V4SrCs2O12 (space group P4/mmm) by DFT-r2SCAN -> calculated band gap Eg 2.96 eV
InGaN2 (space group R-3m) by optB88-vdW -> calculated band gap Eg 0.15 eV [experiment: In0.5Ga0.5N (alloy, wurtzite, P63mc): band gap 1.75 eV (film, 295 K, optical absorption)]
VTiGe4 (space group F222), +3% strain applied along the [010] axis by DFT-PBEsol -> calculated band gap Eg 0.00 eV
MgZnSiGeO6 (space group R3), +3% biaxial strain in the (0001) plane, other dimensions held by DFT-r2SCAN -> calculated band gap Eg 3.46 eV